Simulation summary

Compound	Space group	System	Theory	Remark	Result	expt.
InGa₂NAsP	Pm	with the lattice vectors of InAl₂NAsP	PBEsol	-	reflectance at 589 nm 32.74 %; refractive index at 589 nm 3.603; extinction coefficient at 589 nm 0.491; refractive index at 193 nm 1.588; extinction coefficient at 193 nm 2.471	-
Sn₅STe₄	R3̄m	-	vdW-DF	doubtful: so small a gap may close between the k-points	calculated band gap 0.06 eV	-
Rb₂CaMgSb₂	P4̄m2	uniaxially strained by +1% along [001]	r2SCAN	-	volume 37.7 Å³/atom	-
Ta₂Au₃	I4/mmm	-	AM05	-	density of states within about 0.2 eV of the Fermi level 0.590 states/eV per atom	-
CdOsBr6	R-3	-	r2SCAN	-	formation energy -0.56 eV/atom	-
zirconium trisulfide	Cmcm	at p = 4.5 GPa	GFN1-xTB (tight binding)	doubtful: it relaxed to a cell whose proportions differ from the given one's by over 8%	hole mass (harmonic mean over directions) 1.629 m_e	ZrS3 (P21/m) at ambient pressure: hole mass 0.87 m_e (along b, nano-ARPES)
Pt₄Ni₃Ga	I4/mmm	-	r2SCAN	-	calculated band gap 0.00 eV	-
Pd₅AgP	P4/mmm	-	revTPSS	-	density of states within about 0.2 eV of the Fermi level 0.479 states/eV per atom	-
AgGaSO	Pc	ordered P1 structure with 50% unlike-atom pairs	r2SCAN	-	onset of strong absorption (10 per μm) 2.545 eV; reflectance at 589 nm 19.53 %; refractive index at 589 nm 2.570; refractive index at 193 nm 2.273; extinction coefficient at 193 nm 1.241	-
InSc₂Al₄N₇	R3m	(0001)-plane biaxial strain: +2%	evGW0@r2SCAN	-	calculated band gap 2.83 eV	-
PdFe4	C2/m	-	PBEsol+DMFT	-	largest lasting moment of a d shell in the paramagnet 2.282 μB; largest instantaneous moment of a d shell 2.618 μB	-
TaTiSi₂	R3̄m	-	r2SCAN	-	density of states within about 0.2 eV of the Fermi level 0.559 states/eV per atom; mean Fermi velocity 4.401 10⁵ m/s	-
β-CuCNS	R3m	ε = +1.6% along [112̄0], all other strain components zero	WC	-	electron effective mass 0.51 m_e	-
Rb2PbCl4	C2/m	-	r2SCAN	-	mean distance from the Cl site to its first shell of neighbours 2.901 Å	-
orthorhombic zinc germanium nitride	Pna2₁	-	WC	-	hole mass (harmonic mean over directions) 0.489 m_e	-
alpha-NbPt₃	-	(100)-plane biaxial strain: -0.5%	r2SCAN	-	calculated band gap 0.00 eV	-
CoPd₂Cu₃Sn₆	P3m1	-	r2SCAN	-	calculated band gap 0.00 eV	-
VSnS₄	I4̄	-	PBEsol+DMFT	-	largest lasting moment of a d shell in the paramagnet 0.644 μB; largest instantaneous moment of a d shell 1.818 μB; mass enhancement of the quasiparticles 1.767	-
CaPt₃CuB	P6/mmm	-	SevenNet-0 (machine-learned potential)	-	formation energy -0.65 eV/atom	-
α-magnesium pyrovanadate	P2₁/c	uniaxially strained by -2% along [010]	r2SCAN	-	volume 11.6 Å³/atom	unstrained Mg2V2O7 (P21/c): volume 11.74 Å³/atom (diffraction)
Ni₂Se₃S	C2/m	(010)-plane biaxial strain: -0.75%	r2SCAN+D3(BJ)	-	lattice constant a 11.42 Å; lattice constant b 3.508 Å; lattice constant c 11.35 Å; density 6.300 g/cm³; mean distance to the nearest neighbour 2.325 Å; shortest distance from Ni to its first shell of neighbours 2.238 Å	-
Cr₂MoSe₄Te₂	P3m1	-	LDA	not the ground state; doubtful	calculated band gap 0.00 eV	-
Na₂MnTeO₆	R3	spin-paired calculation	vdW-DF-cx	-	calculated band gap 0.00 eV	-
Pb₄GeSe₂Te₃	I4mm	-	r2SCAN	-	formation energy -0.44 eV/atom	-